Calculated properties

* In2Te3 (Cc): r²SCAN+rVV10 B0 24 GPa
* BaSr2MnSe4 (Cmcm): r²SCAN+rVV10 B0 43 GPa
* NbPd9Au2 (P4/mmm): r2SCAN meta-GGA B0 184 GPa
* NbPd2Pt (Pmmn): r2SCAN meta-GGA B0 228 GPa
* Pb2SnO4 (P42/mbc): r2SCAN meta-GGA B0 58 GPa [expt.: Pb2SnO4 (orthorhombic ambient phase, Pbam): bulk modulus = 36 GPa (high-pressure powder X-ray diffraction)]
* Rh2TiAl (I4/mmm): r2SCAN meta-GGA B0 215 GPa
* Y6Sb2Te3Se (C2/m): r²SCAN+rVV10 B0 68 GPa
* Hf2V2Rh (I4/mmm): r2SCAN meta-GGA B0 139 GPa